Calculated properties

ThCr2Si2-type Cu₂BaS₂ by AM05 -> calculated smallest direct gap 0.353 eV [expt.: Cu2BaS2 (α, Pnma): band gap 2.3 eV]
NaCaAs [P4/nmm] by HSE06@PBE -> calculated smallest direct gap 1.867 eV
3C-SiC by HSE06@PBE -> calculated smallest direct gap 5.769 eV [expt.: smallest direct gap 5.8 eV (3C, X5v-X1c critical point transition, assigned with band calculation, reflectivity)]
rocksalt MgS, under uniaxial strain of +3% in the [110] direction by HSE06@PBE -> calculated smallest direct gap 4.597 eV
SnMgO₂ [R3m, No. 160] by r²SCAN -> calculated smallest direct gap 0.574 eV
corundum-type Ga₂O₃, external pressure of 3 GPa by HSE06@PBE -> calculated smallest direct gap 4.778 eV [expt.: Ga2O3 (α (corundum), R-3c) at ambient pressure: smallest direct gap 5.3 eV]
hexagonal CdTe by HSE06 -> calculated smallest direct gap 1.586 eV [expt.: CdTe (P63mc): band gap 1.47 eV (film, UV-Vis absorption)]
cubic AlP, under uniaxial strain of +2% in the [001] direction by PBE -> calculated smallest direct gap 2.954 eV [expt.: unstrained AlP (zincblende, F-43m): smallest direct gap 3.63 eV (at zone centre, extrapolated to 0 K)]
CdAs₂O₆ [P-31m, No. 162] by LDA -> calculated smallest direct gap 2.497 eV
ordered ZnS₀.₅Te₀.₅ [P-4m2, No. 115], under biaxial strain of +1.2% in the (001) plane by LDA -> calculated smallest direct gap 0.890 eV
3C-GaP by HSE06@PBE -> calculated smallest direct gap 2.790 eV [expt.: smallest direct gap 2.9 eV (300 K)]
B3 ZnO, (111) biaxial strain, ε∥ = -3%, ε⊥ = 0 by HSE06@PBE -> calculated smallest direct gap 2.583 eV [expt.: unstrained ZnO (zinc blende, F-43m): band gap 3.27 eV]